First-principles data

Within DFT-HSE06, Y2Sc4InN7 in Imm2, no. 44 is found to have a calculated width of the largest electronic gap close to E_F of 1.419 eV and a calculated ε(lowest unoccupied) − ε(highest occupied) of 1.419 eV.

Within DFT-HSE06, the AgCu (11-20) surface in R-3m, no. 166 (film 8.3 angstroms in thickness) is found to have a work function φ of 4.1 eV.

Ba4Mg4Ag4Al3Ga in R3m was studied in PET-OMAD-S (machine-learned potential), where its elastic Debye temperature θ_D equals 196.9 K.

A substitutional Hf impurity at the Zr site (15-fold site) in Zr3AlS in Cmcm, no. 63 (1 of 18 replaced) was studied in DFT (LDA), where its DOS near E_F (about ±0.4 eV) equals 0.702 states/eV per atom.

Within DFT (LDA), the MnFe4 (0 0 1) surface in I4/mmm, no. 139 (film 7.0 angstroms in thickness) (remark: doubtful: it includes the strain energy of another functional's geometry) is found to have a surface energy γ of 3.5 J/m2.

A substitutional Ta impurity at the Hf site in HfPd4Al3 in R-3m, no. 166 (1 of 4 replaced) was studied in optB88-vdW (remark: doubtful: it includes the strain energy of another functional's geometry), where its energy of substitution equals 1.5 eV.

Within MACE-MPA-0 (machine-learned potential), ordered Hf2Ir2CoNiAl0.5Ga1.5 in Fmm2, no. 42 (remark: doubtful: it relaxed to a cell whose proportions differ from the given one's by over 8%) is found to have a modulus of rigidity (Hill average) of 46.38 GPa, a polycrystalline Young's modulus (Hill) of 129.1 GPa, a maximum phonon frequency at Γ (simulation cell) of 304.9 cm-1, a Poisson's ratio (Hill) of 0.392, a v_L (polycrystal) of 4.388 km/s and a transverse wave speed c_T in a polycrystalline solid of 1.853 km/s.

CoSb2O6 in P-31m, no. 162 was studied in PBEsol+SOC (remark: not the ground state; doubtful), where its calculated width of the largest electronic gap close to E_F equals 0.389 eV. Experimentally, CoSb2O6 (P42/mnm) has an optical gap of 1.82 eV (powder, UV-visible spectroscopy).

Nb substituting for Si (site 2 of 4) in SiO2 in P1 (1 in 16) was studied in LDA+U, where its total magnetic moment per cell equals 1 Bohr magnetons and its maximum site-projected spin moment equals 0.726 Bohr magnetons.

Within DFT (LDA), ordered SrAl0.5In0.5 in Cm, no. 8 is found to have a DOS near E_F (about ±0.4 eV) of 0.712 states/eV per atom.

Within DFT-PBEsol, Sr2Pt4Al3Si in C222, no. 21 is found to have a lattice constant a of 6.187 Å, a b lattice parameter of 6.200 Å and a c-axis length of 9.924 Å.

Within HISS, Y3Pd2Mg in P4/mmm, no. 123 is found to have a calculated band gap of 0.0 eV.